DFT results

Crystal; Symmetry; System; Method; Atomic volume [Å3/atom]; expt.
Ni2GeO4; Fd-3m; at 4 GPa; MS-B86bl; 9.9; -
Sc2S; P4/nmm; -; r2SCAN+D3(BJ); 20.1; -
YNbN2; R-3m; -; BLYP; 12.8; -
BaLuO6Br; P312; -; vdW-DF2; 17.0; -
Ge3Si; R-3m; -; PET-OMat-S (machine-learned potential); 22.9; -
CaAgSbO4; I-4; -; HSE06; 20.1; -
BaSr2TiSn2O9; P3m1; -; rigid-ion Morse (force field); 13.2; -
GaIn4AsN4; Cm; -; HSE06; 16.5; -
Cu2GeTe3; Imm2; -2% biaxial strain parallel to (010); r2SCAN+SOC; 26.2; -
CdRh2In; Fm-3m; -; PBEsol; 16.0; -
Cd3SeS2; Cmc21; -; r²SCAN; 26.5; -
POFCl2; P21/c; under 8 GPa; MACE-MPA-0+D3(BJ) (machine-learned potential); 16.2; -
zinc-blende CdTe; -; -; MS-B86bl; 35.6; volume = 34.01 Å³/atom (diffraction)
InAl2N3; P-3m1; under 3 GPa; WC; 9.6; -
BaMnSn; P4/nmm; -; optPBE-vdW; 30.6; -
Pt2AgGa; P4/mmm; -; SevenNet-l3i5 (machine-learned potential); 15.8; -